We ran PET-OMat-S (machine-learned potential) on Sr3Ni2O5 (Immm, orthorhombic) and found that its volume per atom is 14.2 A^3/atom.
When omega-Nb is calculated with r²SCAN, the volume per atom is 18.4 A^3/atom. Experimentally, Nb (Im-3m) has a volume of 17.98 Å³/atom (diffraction).
When ordered Sc0.5Ga0.5N (P-4m2, tetragonal) is calculated with GGA-PBE, the volume per atom is 13.2 A^3/atom.
When IrPt2NiSi2 (R-3m, rhombohedral) (at a pressure of 2 GPa) is calculated with PET-MAD-S 1.6 (machine-learned potential), the volume per atom is 14.7 A^3/atom.
When SiNbCN (P4/mmm, tetragonal) is calculated with GGA-PBE, the volume per atom is 10.5 A^3/atom.
We ran PET-MAD-S 1.6 (machine-learned potential) on ZrWO5 (Pm, monoclinic) ((100) in-plane biaxial strain of -3%) and found that its volume per atom is 13.0 A^3/atom.
When Ni3Fe (R-3m) is calculated with GGA-PBEsol, the volume per atom is 10.6 A^3/atom. As measured, Ni3Fe (Pm-3m) has a volume of 11.14 Å³/atom (diffraction).
When ordered Hf0.5Zr0.5O2 (P21/c, monoclinic) is calculated with GGA-PBEsol, the volume per atom is 12.5 A^3/atom.
We ran rev-vdW-DF2 on ordered TiS1.5Se0.5 (P3m1, trigonal) and found that its volume per atom is 20.0 A^3/atom.
We ran Stillinger-Weber (force field) on ordered CdSe0.5S0.5 (P-4m2, tetragonal) and found that its volume per atom is 26.2 A^3/atom.
We ran GGA-PBEsol on skutterudite IrSb3 (-2.4% [111] uniaxial strain) and found that its volume per atom is 24.7 A^3/atom. In the lab, unstrained IrSb3 (Im-3) shows a volume of 24.73 Å³/atom (diffraction).
When cubic BAs (F-43m) is calculated with PET-OMat-S (machine-learned potential), the volume per atom is 14.0 A^3/atom. In the lab, it shows a volume of 13.63 Å³/atom (diffraction).